According to r2SCAN, orthorhombic Ba2LaIn3 [Cmmm] has a V/N of 36.0 A^3/atom. At the r2SCAN level, rhombohedral Ti4Ni3 [R-3] shows a V/N of 13.8 A^3/atom. At the r2SCAN+U level, rhombohedral In3V2F9 [R-3c] shows a V/N of 16.8 A^3/atom. At the r2SCAN level, hexagonal Laves phase WBe2 shows a V/N of 10.4 A^3/atom. According to r2SCAN, orthorhombic Ca2GeN [Cmcm] has a V/N of 19.6 A^3/atom. At the r2SCAN+rVV10 level, monoclinic C14H14S2 [P2_1] shows a V/N of 10.1 A^3/atom. According to r2SCAN, Ba4CaTa3O12 [Im-3m] has a V/N of 14.4 A^3/atom. According to r2SCAN+rVV10, RbSbBr6 [C2/c] has a V/N of 32.2 A^3/atom. According to r2SCAN, Ta32N3 [P2/m] has a V/N of 17.0 A^3/atom. At the r2SCAN+rVV10 level, In3Te [I4/mmm] shows a V/N of 28.5 A^3/atom. At the r2SCAN level, rhombohedral Pd4GaAl3 [R3] shows a V/N of 14.5 A^3/atom. According to r2SCAN, tetragonal CoGa4Al [I4/mcm] has a V/N of 15.3 A^3/atom. At the r2SCAN level, tetragonal Ca2MgPt4Si3 [P-4m2] shows a V/N of 17.9 A^3/atom. According to r2SCAN, monoclinic Ba2Sr3Ga2 [C2/m] has a V/N of 43.2 A^3/atom. According to r2SCAN, monoclinic FrHS2O6F2 [C2/c] has a V/N of 16.7 A^3/atom. At the r2SCAN+rVV10 level, monoclinic InGaSe3 [C2/m] shows a V/N of 26.4 A^3/atom. At the r2SCAN+rVV10 level, monoclinic CsCu2PdCl8 [C2/m] shows a V/N of 25.6 A^3/atom. At the r2SCAN level, Sr2Rh6P5 [I4/mmm] shows a V/N of 17.4 A^3/atom. According to r2SCAN, hexagonal KNa2 [P6_3/mmc] has a V/N of 49.4 A^3/atom. In the lab, KNa2 (P63/mmc) shows a volume of 49.76 Å³/atom (diffraction). At the r2SCAN+rVV10 level, monoclinic Cu2SnTe2 [C2/c] shows a V/N of 26.0 A^3/atom. At the r2SCAN level, hexagonal YZnIn [P6_3mc] shows a V/N of 22.6 A^3/atom. At the r2SCAN level, Ag3ZnAl2 [Pmmn] shows a V/N of 16.1 A^3/atom. According to r2SCAN, Li2Ga7 [Cm] has a V/N of 18.9 A^3/atom. At the r2SCAN+U level, NaPuW2O8 [I-4] shows a V/N of 13.4 A^3/atom. At the r2SCAN level, orthorhombic TaMnPt2 [Pmmm] shows a V/N of 15.4 A^3/atom. At the r2SCAN+U level, monoclinic NaCo(HCO2)3 [C2] shows a V/N of 13.0 A^3/atom. At the r2SCAN level, orthorhombic VZn [Cmme] shows a V/N of 13.5 A^3/atom. According to r2SCAN, hexagonal MnFeSi [P-62m] has a V/N of 12.1 A^3/atom. According to r2SCAN+rVV10, orthorhombic Ag2InSiTe4 [Fmm2] has a V/N of 31.5 A^3/atom. At the r2SCAN+rVV10 level, triclinic C3H4N8O4 [P-1] shows a V/N of 10.3 A^3/atom. Experimentally, it has a volume of 10.85 Å³/atom (293 K, diffraction). At the r2SCAN+rVV10 level, monoclinic Ba6Rh2AsI3 [C2/m] shows a V/N of 38.4 A^3/atom. At the r2SCAN+rVV10 level, monoclinic YAg3Cl7 [Cm] shows a V/N of 25.2 A^3/atom.